With HSE06@PBE, we obtain for ordered Sn$_{0.5}$Si$_{0.5}$O$_2$ in #4 (at 5 GPa) a theoretical smallest direct gap of 4.594 eV. With PET-OMat-S (machine-learned potential), we obtain for Hg$_3$Zn$_3$SeTe$_5$ in #156 an energy of formation of -0.30 eV per atom. With PBE+rVV10L, we obtain for Sr$_2$TiTaO$_6$ in #123 (+1.5% uniaxial strain along [100]) a theoretical band gap of 0.00 eV. With PBE, we obtain for Co$_2$HfSi$_2$ in #139 (-3% biaxial strain in the (001) plane) a volume of 12.9 Å³ per atom. With PBEsol, we obtain for Sb$_2$S$_2$Te in #139 (at 2 GPa) (remark: doubtful) a density of states within about 0.2 eV of the Fermi level of 0.126 states/eV per atom. Calculations on ordered PtGe$_{0.5}$Si$_{0.5}$ in #31 (-1.5% biaxial strain in the (010) plane) with PET-MAD-S 1.6 (machine-learned potential) yield an energy relative to the unstrained cell of 4.306 meV/atom and a mean in-plane stress, positive in tension of -3.055 GPa. Calculations on LiNa$_2$CuSe$_2$ in #187 (-0.5% biaxial strain in the (0001) plane) with r2SCAN yield an energy relative to the unstrained cell of 0.393 meV/atom and a mean in-plane stress, positive in tension of -0.639 GPa. Calculations on KF in #225 (+0.8% biaxial strain in the (001) plane) with LDA yield a volume of 17.3 Å³ per atom. As measured, unstrained KF (Fm-3m) has a volume of 19.11 Å³/atom (diffraction). Calculations on L12 PdFe$_3$ in #221 with PBE yield a net moment of 2.10 μB per atom. With PBEsol, we obtain for AlB2-type YB$_2$ (-2% uniaxial strain along [11-20]) (remark: without LO-TO splitting) a top optical phonon of 659 cm⁻¹. With PET-OMat-S (machine-learned potential), we obtain for TiWGe$_2$ in #25 (remark: without LO-TO splitting) a top optical phonon of 322 cm⁻¹. Calculations on ScTaO$_4$ in #36 (+1% biaxial strain in the (001) plane) with PBEsol yield a lattice constant a of 3.755 Å, a lattice constant b of 15.84 Å, a lattice constant c of 5.166 Å, a density of 6.266 g/cm³, a mean distance to the nearest neighbour of 1.961 Å and a shortest distance from Sc to its first shell of neighbours of 2.067 Å.